DFT results

Compound, experiment, Functional, Volume [Å³ per atom]
hexagonal diamond silicon, "Si (Fd-3m): volume = 20.02 Å³/atom (298 K, diffraction)", PET-OMat-S (machine-learned potential), 20